DFT results

## YSc2Ge4 in Immm, on the lattice of YSc2Si4
PET-OMat-S (machine-learned potential) results
shear modulus (Hill average): 58.13 GPa
Young's modulus (Hill average): 149.6 GPa
Poisson's ratio (Hill average): 0.287
longitudinal speed of sound in a polycrystal: 5.677 km/s
transverse speed of sound in a polycrystal: 3.103 km/s
elastic Debye temperature: 389.9 K

## LaZnSn2 in P21/m
PBEsol results
density of states within about 0.2 eV of the Fermi level: 0.436 states/eV per atom

## SnC in P-4m2
HSE06 results
density of states within about 0.2 eV of the Fermi level: 0.245 states/eV per atom

## Ti3Ni3PtBi4 in Cm
SevenNet-0 (machine-learned potential) results
volume: 20.8 Å³/atom

## LaIr2 in Fd-3m
CHGNet 0.3.0 (machine-learned potential) results
longitudinal speed of sound in a polycrystal: 3.648 km/s
transverse speed of sound in a polycrystal: 1.278 km/s
elastic Debye temperature: 160.7 K

## WB in I41/amd, on the lattice of MnB
PET-OMat-S (machine-learned potential) results
shear modulus (Hill average): 387.8 GPa
Young's modulus (Hill average): 1007 GPa
elastic constant C11: 1164 GPa
elastic constant C12: 667.2 GPa
elastic constant C13: 595.1 GPa
elastic constant C33: 1490 GPa
measured: unstrained WB (β, orthorhombic Bf CrB-type, Cmcm): Young's modulus = 608 GPa

## Mg2CuAlS4 in I-42m
PET-OMat-S (machine-learned potential) results
elastic constant C44: 33.00 GPa
Poisson's ratio (Hill average): 0.326
longitudinal speed of sound in a polycrystal: 6.119 km/s
transverse speed of sound in a polycrystal: 3.109 km/s
elastic Debye temperature: 377.2 K

## Hf2VSi2 in P4/mbm
PBEsol results
reflectance at 589 nm: 50.59 %
refractive index at 589 nm: 3.207
refractive index at 193 nm: 2.129
extinction coefficient at 193 nm: 2.500

## MgZnSn2O6 in R3
PBEsol results
formation energy: -1.92 eV/atom

## ZnHgAs2P2 in C2, C2 order with 50% unlike pairs
WC results
remark: doubtful: it includes the strain energy of another functional's geometry
energy relative to the C2 order with 67% unlike pairs: 5.270 meV/atom

## FePt3Ni2 in P-1, C2/m order
LDA results
density of states within about 0.4 eV of the Fermi level: 1.169 states/eV per atom
spin polarisation near the Fermi level: -40.06 %
largest spin moment on one atom: 2.924 μB

## K2PbCd2Te4 in C2/m, +1% uniaxial strain along [100]
HSE06 results
volume: 36.4 Å³/atom

## Nb2MnPd9 in P4/mmm
PBEsol results
density of states within about 0.4 eV of the Fermi level: 0.618 states/eV per atom
spin polarisation near the Fermi level: 5.33 %
shear modulus (Hill average): 94.40 GPa
Young's modulus (Hill average): 245.7 GPa
elastic constant C11: 300.6 GPa
elastic constant C12: 162.9 GPa

## Li2RhGa in F-43m, -2.4% biaxial strain in the (001) plane
N12 results
volume: 12.7 Å³/atom
measured: unstrained Li2RhGa (F-43m): volume = 13.72 Å³/atom (diffraction)

## CoPd3GeSi3 in Pm
WC results
density of states within about 0.2 eV of the Fermi level: 0.278 states/eV per atom

## MnPtPdNi5 in P4/mmm
PBEsol results
volume: 11.8 Å³/atom

## SiPd2 in I4/mmm
SevenNet-0 (machine-learned potential) results
remark: doubtful: it relaxed to a cell whose proportions differ from the given one's by over 8%
shear modulus (Hill average): 19.56 GPa
Young's modulus (Hill average): 56.37 GPa
elastic constant C11: 181.5 GPa
elastic constant C12: 158.1 GPa
elastic constant C13: 144.5 GPa
elastic constant C33: 182.7 GPa

## BaCaMg4P4 in Cmmm
r2SCAN results
mean electron effective mass: 0.31 m_e

## C6H9N5Pd in P-1, at 4 GPa
rVV10 results
remark: doubtful
hole mass (harmonic mean over directions): 2.452 m_e

## CaIn2Se4 in P-42m
r2SCAN results
remark: without LO-TO splitting
highest zone-center phonon frequency: 226 cm-1

## Ca3SrTa2O9 in P-3m1
HSE06 results
formation energy: -2.98 eV/atom

## Sr2Ca2Bi2Se in I4/mmm
r2SCAN results
lattice constant a: 5.364 Å
lattice constant c: 17.51 Å
density: 4.959 g/cm³
mean distance to the nearest neighbour: 2.998 Å
shortest distance from Sr to its first shell of neighbours: 3.103 Å
longest distance from Sr to its first shell of neighbours: 3.367 Å

## Co4NiAg3 in R-3m, on the lattice of Co4NiCu3
AM05 results
density of states within about 0.2 eV of the Fermi level: 1.093 states/eV per atom
spin polarisation near the Fermi level: -76.20 %
largest spin moment on one atom: 1.527 μB

## YUO4 in P4/mmm, +0.8% biaxial strain in the (001) plane
r2SCAN results
volume: 12.8 Å³/atom